First-principles data

formula; symmetry; system; method; remark; result; lab value
Ga2AsTe; R-3m; -; PET-MAD-S 1.6 (machine-learned potential); -; "VRH shear modulus G 34.99 GPa; Young's modulus E in the Hill approximation 88.98 GPa; elastic modulus C11 109.7 GPa; elastic modulus C12 40.96 GPa; elastic modulus C13 42.53 GPa; elastic modulus C33 112.7 GPa"; -
Sn₂ZnO₃; #11; -; GGA-PBEsol; -; me* 0.38 m_e; -
B4N3P; Cm; -1.5% biaxial strain in the (001) plane, other dimensions held; GW (G₀W₀@r²SCAN); -; calculated band gap Eg 1.79 eV; -
ordered Hg₀.₈Zn₀.₂S₀.₂Se₀.₈; #160; -; PBE0; -; calculated band gap Eg 0.71 eV; -
Y₂Si; #63; -; r²SCAN; -; formation energy -0.64 eV atom⁻¹; -
ordered MgS₀.₂₅Se₀.₂₅Te₀.₅; #160; -; GGA-PBEsol; -; hole effective mass mh* harmonically averaged over directions 0.478 m_e; -
Li₂TlAlSe₄; #82; -1% equibiaxial strain in (001); r²SCAN; -; "lowest optical phonon frequency at Γ (imaginary shown as negative) 59.22 1/cm; ⟨ε∞⟩ 5.908; long-wavelength refractive index n∞ averaged over polarisation directions 2.431"; -
CsRb2BiF6; R3; -; PBEsol+D3; -; bulk elastic modulus 30 GPa; -
SnGe3S4; Pm; -1.2% biaxial strain in the (001) plane; mBEEF; -; calculated smallest direct gap 1.273 eV; Ge0.75Sn0.25S (Pnma): smallest direct gap 1.43 eV (nanostructure, diffuse reflectance)
LuCoIn₅; #123; -; MS1; -; cell volume per atom 21.3 Å3/atom; -
Zr₂PbGeS₆Se₂; #8; +0.5% equibiaxial strain in (100); r²SCAN+D3(BJ); -; lowest optical phonon frequency at Γ (imaginary shown as negative) 30.60 1/cm; -
TiIrGeSi; #99; -; HSE; -; calculated band gap Eg 0.00 eV; -
CrFeCoSi; #216; -; MGGAC; -; calculated band gap Eg 0.00 eV; -
cubic Laves phase TiCo₂; -; -; PET-MAD-S 1.6 (machine-learned potential); -; cell volume per atom 11.8 Å3/atom; volume 12.55 Å³/atom (diffraction)
Ba₂SrH₃O₃Br₃; #146; -; TASK; -; me* 0.52 m_e; -
W3Te4; P63/m; -; r²SCAN; -; "unit-cell edge length a 10.58 angstrom; cell parameter along the c axis 3.535 angstrom; density 10.29 g/cc; average nearest-neighbor distance 2.735 angstrom; minimum distance from Te to its nearest neighbors 2.732 angstrom; largest Te–ligand distance in the first coordination shell 3.077 angstrom"; -
Y₂PTe; #12; -; optB88-vdW; -; cell volume per atom 25.9 Å3/atom; -
ordered LiGaSe₀.₅S₁.₅; #5; -; HSE; doubtful: it includes the strain energy of another functional's geometry; excess enthalpy over a mechanical mixture of I-42d LiGaS₂ and I-42d LiGaSe₂ 3.733 meV per atom; -
ScZn2Si; P4/mmm; -; r²SCAN; -; room-temperature resistivity 9.8 μΩ-cm; -
B₃N₂As; #156; P = 2 GPa; PET-OMAD-S (machine-learned potential); -; cell volume per atom 8.2 Å3/atom; -
D03 Mg₃Y; -; -; optB88-vdW; -; "density of states N(E) averaged over approximately EF ± 0.2 eV 0.471 states/eV per atom; average vF 6.167 10⁵ m/s"; -
KSnSe₃; #2; -; GGA-PBEsol; -; calculated band gap Eg 0.81 eV; -
LiCa₂NS; #123; -; GGA-PBEsol; -; calculated band gap Eg 0.94 eV; -
Ag₂ZnGeS₂Se₂; #42; -; GGA-PBEsol; -; cell volume per atom 22.5 Å3/atom; -
platinum(IV) sulfide (PtS₂); #186; -; HSEsol; -; calculated band gap Eg 1.49 eV; PtS2 (P-3m1): band gap 0.95 eV (layer-type structure)
ordered Mg₀.₂Cd₀.₈Te; #160; +2.25% axial strain in the [1-100] direction; GGA-PBEsol; -; calculated smallest direct gap 0.781 eV; -
TiCu₂Si; #123; -; SevenNet-l3i5 (machine-learned potential); -; "VRH shear modulus G 43.65 GPa; Young's modulus E in the Hill approximation 117.1 GPa; elastic modulus C11 181.3 GPa; elastic modulus C12 124.1 GPa; elastic modulus C13 97.22 GPa; elastic modulus C33 133.7 GPa"; -
Ta₅Pt; #12; +1.5% equibiaxial strain in (100); optB88-vdW; -; "density of states N(E) averaged over approximately EF ± 0.2 eV 0.708 states/eV per atom; total energy per atom referenced to zero strain 6.991 meV per atom; average in-plane stress (σxx + σyy)/2 (tensile > 0) 3.942 GPa"; -
Zr₄NiRu; #97; -; mBEEF; -; cell volume per atom 19.1 Å3/atom; -
ordered AgIn₀.₅Al₀.₅Se₂; #82; -; WC; -; calculated band gap Eg 0.63 eV; -
Sr2Lu2Cu2Se3S3; Cm; +1.5% uniaxial strain along [010]; HSE; -; calculated smallest direct gap 2.348 eV; -
MgZn₂Cl₆; #12; -; rVV10; -; calculated smallest direct gap 3.981 eV; -